DFT results

With HSE, we obtain for a monoclinic Cd2Cs2OSe2(010) slab (space group C2/m) (6.5 Å slab) a valence band maximum below the vacuum level of 4.89 eV.
Calculations on a trigonal GaRbSbH(11-20) slab (space group P3m1) (6.5 Å slab) with HISS yield a calculated band gap of 1.78 eV.
Calculations on monoclinic LuYH2O2S2 (space group Pm) with MS-PBEl yield a heat of formation of -2.01 eV/atom.
With r²SCAN, we obtain for a neutral Sc vacancy in Sc2In2GaN5 (space group R-3m) (30-atom cell) (remark: doubtful: the moment doesn't fit the electron count, so bands are partly filled on this k-mesh) a net magnetic moment of the simulation cell (spin only) of 2.393 μ_B and a largest single-site spin moment (m_max) of 0.344 μ_B.
With TASK, we obtain for tellurium-site antimony in cubic HgRbCsTe (space group F-43m) (1 out of 8) (remark: doubtful: differences from other cells or methods may come from unequal k-meshes, smearings or other settings) a largest single-site spin moment (m_max) of 0.296 μ_B.
Calculations on CaHfZrIr2 (space group I-4m2) with DFT-LDA yield a DOS near E_F (about ±0.4 eV) of 0.637 states/eV per atom and a mixing energy relative to CaHf2Ir2 and CaZr2Ir2 in the I4/mmm structure of 2.079 meV/atom.
With optPBE-vdW, we obtain for a neutral Se-on-Te antisite (next to 1 Hf and 2 Ta) in HfTaSe2Te2 (space group P-1) (24-atom cell) a DOS near E_F (about ±0.4 eV) of 0.475 states/eV per atom.
With GGA-PBEsol, we obtain for a rhombohedral Zr2C(11-20) slab (space group R-3m) (8.3 Å slab) a work function Φ of 3.06 eV.
Calculations on tantalum-site titanium (site 2 of 2) in 4Hb-TaSe2 (1 out of 12) with r2SCAN+D3(BJ) yield a DOS near E_F (about ±0.4 eV) of 0.422 states/eV per atom, a spin polarization P close to the Fermi level of -2.30 % and a largest single-site spin moment (m_max) of 0.629 μ_B.
Calculations on tetragonal Sn8AuAg23 (space group P4/mmm) with r²SCAN (remark: doubtful: the k-mesh, or the interpolation on it, may be too coarse) yield an a-axis length of 8.408 Å and a cell length c of 8.543 Å.
Calculations on Mg substituting for Zn in ZnO (space group I4cm) (1 in 16) with r²SCAN yield an a-axis length of 6.393 Å, a cell length c of 5.181 Å, a mean distance between the dopant and its 4 nearest neighbours of 1.968 Å and an atomic volume change ΔΩ/Ω_0 of 0.003 %.
With optPBE-vdW, we obtain for a monoclinic Ga2In2La3(010) slab (space group C2/m) (10.4 Å slab) (remark: doubtful: it includes the strain energy of another functional's geometry) a γ_surf of 0.98 J/m^2.
Calculations on Sn substituting for Al in TbAl2 (space group Fd-3m) (1 in 16) with PET-OMat-S (machine-learned potential) yield an energy of substitution of 0.22 eV.
Calculations on monoclinic Ti2NbTe6 (space group C2/m) with r2SCAN+D3(BJ) yield a DOS near E_F (about ±0.2 eV) of 0.547 states/eV per atom.
With GGA-PBEsol, we obtain for Te substituting for As (site 6 of 6) in GaAl3B2As6 (space group P3m1) (1 in 18) (remark: doubtful) an energy of substitution of 1.40 eV.
Calculations on cubic Mo3MnV4 (space group Im-3m) with PET-OMat-S (machine-learned potential) yield a heat of formation of -0.13 eV/atom.
Calculations on rhombohedral CuNiCa2 (space group R3m) with WC yield a calculated band gap of 0.00 eV.
Calculations on a monoclinic ZnBa2NAs(010) slab (space group P21/m) (4.1 Å slab) with HISS yield a valence band maximum below the vacuum level of 2.68 eV.
Calculations on a neutral Ti vacancy (site 3 of 3) in SrTi2O5 (space group C2) (48-atom cell) with HSE yield a mean outward displacement of first-shell atoms from the defect site of 0.286 Å and a largest host-atom relaxation distance of 0.548 Å.
With BLYP, we obtain for monoclinic Sr4Zn2As2BiSb (space group Cm) a calculated band gap of 0.24 eV.
With DFT-LDA, we obtain for a neutral arsenic vacancy in tetragonal ordered In0.25Al0.75As0.5Sb0.5 (space group P-4m2) (supercell size: 32 atoms, reference: pure elements) (remark: doubtful: it includes the strain energy of another functional's geometry) a formation energy of 3.32 eV.
Calculations on a rhombohedral ordered In0.6Ga0.4P0.2Sb0.8(11-20) slab (space group R3m) (6.6 Å slab) with MACE-MPA-0 (machine-learned potential) yield a γ_surf of 0.35 J/m^2.
With BEEF-vdW, we obtain for a cubic BiAuSr(110) slab (space group F-43m) (5.0 Å slab) an electron affinity χ of 3.02 eV.
Calculations on a tetragonal Rh2SrSiGe(110) slab (space group P4/nmm) (4.2 Å slab) with optB86b-vdW (remark: doubtful) yield a DOS near E_F (about ±0.2 eV) of 0.583 states/eV per atom.
Calculations on orthorhombic Ga7BAs4Sb4 (space group Amm2) with GGA-PBEsol yield a heat of formation of -0.11 eV/atom.
With GGA-PBEsol, we obtain for a cubic GaPtGe(110) slab (space group F-43m) (6.3 Å slab) (remark: doubtful) a DOS near E_F (about ±0.2 eV) of 0.347 states/eV per atom.
With r²SCAN, we obtain for a neutral interstitial oxygen atom in tetragonal Ni4SrSbAs2 (space group P4/mmm) (32-site supercell) a largest host-atom relaxation distance of 0.404 Å.
With GGA-PBEsol, we obtain for a hexagonal RhBa3C3N3(0001) slab (space group P63/m) (5.7 Å slab) a γ_surf of 0.52 J/m^2.
With SCAN+rVV10, we obtain for orthorhombic YbF3 a cell volume per atom of 11.0 Å³/atom. Measurements on it find a volume of 11.68 Å³/atom (diffraction).
With rVV10, we obtain for rhombohedral SiC (space group R3m) an a-axis length of 3.103 Å, a cell length c of 10.37 Å, a ρ of 2.311 g/cc, a mean distance to the closest neighbouring atom of 1.792 Å and a mean layer spacing of 3.456 Å. As measured, SiC (phase not stated) has a density of 3.2 g/cm³ (fiber).
Calculations on a (100) slab of MoB (~8 Å thick, outermost Mo replaced by Fe) with GGA-PBEsol yield a DOS near E_F (about ±0.2 eV) of 0.496 states/eV per atom, a spin polarization P close to the Fermi level of -31.30 % and a largest single-site spin moment (m_max) of 1.841 μ_B.
With r²SCAN, we obtain for the (110) surface of Ca5Au4In (space group P4/mmm) (10.1 Å film) a γ_surf of 0.66 J/m^2.